| Crystal | Symmetry | System | Theory | Remark | Result | observed |
|---|---|---|---|---|---|---|
| SiS2-type BeBr2 | - | [001] axis strained uniaxially by -1.2% | PBE+D3(BJ) | - | lowest zone-center optical phonon frequency (negative if imaginary) 50.03 cm^-1; average ε_∞ 3.133; long-wavelength index of refraction (isotropic average) 1.770 | - |
| hcp Co | #194 | - | PBEsol | without LO-TO splitting | highest optical phonon frequency at Γ 268 cm^-1 | - |
| trigonal InGaAlN3 | #156 | (0001) biaxial strain, ε = +0.75% | PBE | - | average volume per atom 13.0 Å³ per atom | - |
| 2H-WS2 | P63/mmc | - | rev-vdW-DF2 | - | bulk modulus B_0 64 GPa | bulk modulus = 61 GPa |
| tetragonal Cu2NI | #119 | - | PBE | doubtful: it includes the strain energy of another functional's geometry | E_form 0.44 eV per atom | - |
| rhombohedral Na2Li2OSe | #160 | under 3 GPa | PBEsol | - | calculated energy band gap 1.77 eV | - |
| RuWO5 | Amm2 | - | PBEsol | - | ρ_calc 6.799 g cm⁻³; avg. NN distance r_NN 1.876 angstrom; lattice parameter a 3.724 angstrom; unit-cell parameter b 3.902 angstrom; lattice parameter c 12.27 angstrom; mean distance between the ruthenium site and the 6 closest atoms 1.953 angstrom | - |
| KCdSb | P4/nmm | +0.75% uniaxial strain along [110] | AM05 | - | strain energy per atom 0.128 meV atom⁻¹; uniaxial normal stress (compression negative) 0.238 GPa | - |
| tetragonal TaMo2 | #139 | - | PBE | - | ρλ perpendicular to the c-axis 8.662 10⁻¹⁶ Ω m²; c-axis resistivity scaling figure of merit (ρ_0λ) 10.37 10⁻¹⁶ Ω m² | - |
| RuAl | P213 | - | LDA | - | average volume per atom 13.5 Å³ per atom | RuAl (Pm-3m): volume = 13.39 Å³/atom (diffraction) |
| WHfTe4 | - | sheet, +0.5% biaxial strain in its plane | PBE | - | lowest zone-center optical phonon frequency (negative if imaginary) 52.15 cm^-1 | - |
| trigonal Hf2TiCN2 | #164 | - | PBE | - | average volume per atom 11.3 Å³ per atom | - |
| SrAl2TiO6 | R32 | at 5 GPa | SevenNet-0+D3(BJ) (machine-learned potential) | - | average volume per atom 9.9 Å³ per atom | - |
| η2-AlCu | C2/m | started as P-1 | PBE+D3(BJ) | - | near-Fermi-level density of states (DOS, window half-width ≈ 0.2 eV) 0.205 states/eV per atom | - |
| monoclinic NbSe2Br2 | #12 | - | PBE+D3(BJ) | - | lowest zone-center optical phonon frequency (negative if imaginary) 58.42 cm^-1 | - |
| GaSb | - | keeping the InSb lattice | PW91 | - | bulk modulus B_0 15 GPa | unstrained GaSb (zincblende, F-43m): bulk modulus = 57 GPa |
| trigonal Se | #152 | (0001) biaxial strain, ε = +2.4% | PBE+D3(BJ) | - | strain energy per atom 1.516 meV atom⁻¹; mean in-plane normal stress in the tension-positive convention 0.674 GPa | - |
| orthorhombic AgInClBr | #38 | - | HSE06@PBE | - | calculated E_g (direct) 2.705 eV | - |
| GaN | - | (0001) biaxial strain, ε = +1% | r²SCAN | - | average electron effective mass 0.18 m_e | unstrained GaN (wurtzite, P63mc): electron mass = 0.2 m_e (300 K) |
| GeCSi2O8 | P3 | - | HSE06@PBE | - | calculated E_g (direct) 6.127 eV | - |
| CsLaP2O7 | P4/mmm | - | r²SCAN | - | average volume per atom 12.4 Å³ per atom | - |
| monoclinic ZrSi3O8 | #5 | - | PBEsol | - | distance from oxygen to the closest atom in its first coordination shell 1.619 angstrom; longest O bond length in the first coordination shell 1.631 angstrom | - |
| ThPt2Si2 | P4/nmm | -2% biaxial strain in the (001) plane | PBEsol | - | lowest zone-center optical phonon frequency (negative if imaginary) 73.49 cm^-1 | - |
| cubic KCu3MnS4 | #215 | - | revPBE | - | E_form -0.49 eV per atom | - |